With AM05, we obtain for L12 Ni3Ge (Pm-3m) (at 6 GPa) an atomic volume of 10.7 A^3/atom. Calculations on PdPtSi2 (Pmn21) (-1.5% uniaxial strain along [100]) with DFT (PBE) yield an atomic volume of 15.2 A^3/atom. With r2SCAN meta-GGA, we obtain for Ti2Zr3HfN6 (Amm2) (+3% biaxial strain in the (001) plane) an atomic volume of 11.8 A^3/atom. Calculations on GaIn3O6 (R3) (+0.75% biaxial strain in the (0001) plane) with PET-OMat-S (machine-learned potential) yield an atomic volume of 12.5 A^3/atom. With rev-vdW-DF2, we obtain for Zr2HfS3Se3 (P3m1) (-4.5% uniaxial strain along [11-20]) an atomic volume of 22.9 A^3/atom. With PET-OMAD-S (machine-learned potential), we obtain for Ga2InAs2Sb (P3m1) an atomic volume of 26.4 A^3/atom. With DFT (PBEsol), we obtain for AuKC2N2 (R-3) an atomic volume of 21.8 A^3/atom. In the lab, it shows a volume of 22.41 Å³/atom (diffraction). Calculations on Na2Mg3P2S (P4/mmm) (-2.4% biaxial strain in the (001) plane) with r2SCAN meta-GGA yield an atomic volume of 18.3 A^3/atom. Calculations on YAH (yttrium orthoaluminate) with r2SCAN meta-GGA yield an atomic volume of 11.7 A^3/atom. Experimentally, YAlO3 (P63/mmc) has a volume of 12.34 Å³/atom (diffraction). With MACE-MPA-0 (machine-learned potential), we obtain for GeSi5N8 (I-4) an atomic volume of 10.1 A^3/atom. Calculations on AlBAs2 (P-6m2) with vdW-DF-cx yield an atomic volume of 25.9 A^3/atom. Calculations on Zn2STe (P3m1) with PET-OMAD-S (machine-learned potential) yield an atomic volume of 23.5 A^3/atom.